Formula, Space group, Theory, Bulk modulus B0 [GPa], experimental value
rock-salt RbBr, Fm-3m, B3LYP, 12, "bulk modulus = 13 GPa (polycrystal, 298 K)"
sphalerite zinc telluride, -, rev-vdW-DF2, 46, bulk modulus = 51 GPa
TiBe12, I4/mmm, DFT-PBE, 127, "bulk modulus = 136 GPa (ceramic, ultrasonic velocity)"
hexagonal rhenium diboride, -, r2SCAN+rVV10, 359, "bulk modulus = 383 GPa (hexagonal ReB2 type, 295 K, resonant ultrasound spectroscopy)"
rutile-type iron difluoride, -, optB86b-vdW, 103, bulk modulus = 100 GPa
AlB2-type ZrB2, P6/mmm, r2SCANh, 248, bulk modulus = 218 GPa
L12 ZrRh3, #221, revTPSS, 239, -
fluorite-type strontium dichloride, -, "r2SCAN+rVV10, Reuss's bound at 300 K", 37, "bulk modulus = 32.83 GPa (fluorite, 300 K, isothermal, from single-crystal constants, pulse ultrasonic elastic constants)"
titanite (calcium titanosilicate), #15, "SCAN, Reuss's bound, as under hydrostatic pressure", 129, "bulk modulus = 131.4 GPa (titanite structure, A2/a, isothermal, high-pressure phase, fit to data above 3.6 GPa, K' fixed at 4, high-pressure X-ray diffraction)"
wulfenite (lead molybdenum oxide), #88, "r2SCAN, Reuss's bound at 300 K", 70, "bulk modulus = 64 GPa (scheelite, 298 K, isothermal, K' fixed at 4, high-pressure X-ray diffraction)"
rock-salt BaS, Fm-3m, revPBE, 38, bulk modulus = 39.42 GPa (powder)
strontianite (strontium carbonate), #62, DFT-PBE, 57, "bulk modulus = 62 GPa (powder, high-pressure X-ray diffraction)"
baryte (barium sulphate), -, DFT (LDA), 68, "bulk modulus = 55 GPa (barite, 298 K, adiabatic, Voigt-Reuss-Hill average)"
C16 copper dialuminide, -, r2SCAN+rVV10, 117, "bulk modulus = 113.4 GPa (4.2 K, ultrasonic pulse-echo)"
hcp elemental gadolinium, -, vdW-DF3-opt2, 37, bulk modulus = 38.3 GPa (measurement temperature between 1 and 300 K)
rock-salt SnTe, Fm-3m, "PBEsol, Reuss's bound at 300 K, on the crystal relaxed again in that", 44, "bulk modulus = 44.7 GPa (cubic, single crystal, 150 K, from single-crystal elastic constants)"